Simulation summary

| formula | space group | system | method | V/N [Å^3/atom] | experimental value |
|---|---|---|---|---|---|
| trigonal Hg3SSeTe | No. 156 | - | DFT (PBE) | 31.5 | - |
| bct Sn | I4/mmm | - | DFT (r2SCAN) | 27.2 | volume 29.51 Å³/atom (diffraction) |
| wurtzite BeO | - | +3% uniaxial strain along [11-20] | MACE-MPA-0 (machine-learned potential) | 7.2 | unstrained BeO (P63mc): volume 6.90 Å³/atom (diffraction) |
| HfGeSi$_2$O$_8$ | I$\bar{4}$m2 | - | DFT (r2SCAN) | 10.1 | - |
| ordered In$_{0.5}$Ga$_{0.5}$Sb | P3m1 | +1% biaxial strain in the (0001) plane | CHGNet 0.3.0 (machine-learned potential) | 33.4 | - |
| ZrGeO$_4$ | P$\bar{4}$m2 | - | MACE-MPA-0+D3(BJ) (machine-learned potential) | 10.8 | ZrGeO4 (I41/a): volume 10.41 Å³/atom (diffraction) |
| SnPbSSe | Pmm2 | - | optB86b-vdW | 27.3 | - |
| B2 HgLa | - | - | PBE+D3 | 29.0 | volume 28.25 Å³/atom (diffraction) |
| Ni$_2$GdB$_2$C | I4/mmm | - | DFT (PBE) | 11.0 | - |
| Al$_5$CuAg$_4$ | P$\bar{6}$m2 | at 1.5 GPa | PET-OMat-S (machine-learned potential) | 15.9 | - |
| GaAs | P6$_3$/mmc | at 4 GPa | GFN1-xTB (tight binding) | 18.7 | GaAs (F-43m) at ambient pressure: volume 22.59 Å³/atom (diffraction) |
| Ba2TiSnO6 | P4/mmm | - | DFT (PBEsol) | 13.4 | - |
| ordered Mg$_{0.4}$Zn$_{0.6}$O | Cm | -1% biaxial strain in the (001) plane | DFT (r2SCAN) | 11.7 | - |
| cubic WO$_3$ | - | -1.5% biaxial strain in the (001) plane | BLYP | 14.1 | unstrained WO3 (P21/c): volume 13.24 Å³/atom (diffraction) |
| TaAlCr$_2$Se$_6$ | R3 | - | DFT (PBEsol) | 19.6 | - |
| ordered Ge$_{0.8}$Si$_{0.2}$ | Imma | -1% biaxial strain in the (010) plane | Tersoff (force field) | 21.7 | - |
| WSeTe | P3m1 | -1.2% biaxial strain in the (0001) plane | PBE+rVV10L | 22.6 | - |
| W$_3$Ta$_3$N$_4$ | P4mm | - | DFT (PBE) | 11.8 | - |
| Co$_6$TiGe$_6$ | P6/mmm | +1% biaxial strain in the (11-20) plane | DFT (PBEsol) | 12.7 | - |
| Ge$_2$BiSbTe$_5$ | R3m | -0.5% biaxial strain in the (0001) plane | DFT-LDA | 29.3 | - |
| W$_2$InAgO$_8$ | P2/c | - | DFT (PBEsol) | 12.4 | volume 12.95 Å³/atom (diffraction) |
| tetragonal Ruddlesden-Popper Sr3Hf2O7 | I4/mmm | -0.8% biaxial strain in the (001) plane | DFT (r2SCAN) | 14.5 | - |
| CdHgCu2S4 | P3m1 | - | DFT (PBEsol) | 20.5 | - |
| AlB$_3$N$_4$ | Imm2 | - | rVV10 | 10.3 | - |
| Hg$_2$Cd$_4$SeS$_5$ | P3m1 | +1.5% biaxial strain in the (11-20) plane | DFT (PBE) | 27.6 | - |
| TiHf$_2$S$_6$ | C2/m | -1% biaxial strain in the (001) plane | PBE+D3(BJ) | 20.1 | - |
| TiPbO$_2$S | P4mm | at 20 GPa | PW91 | 14.0 | - |
| ordered Sn$_{0.3}$Si$_{0.7}$ | R3m | -2% biaxial strain in the (0001) plane | DFT (PBEsol) | 23.3 | - |
| Ge2SiC | Pmm2 | at 7.5 GPa | PET-OMat-S (machine-learned potential) | 15.9 | - |
| TaSi$_3$C$_2$Ge$_2$ | P3m1 | - | GFN1-xTB (tight binding) | 15.3 | - |
| GeC | P3m1 | - | DFT (r2SCAN) | 11.9 | - |
| Co$_2$Fe | P$\bar{6}$m2 | - | SevenNet-0 (machine-learned potential) | 11.1 | - |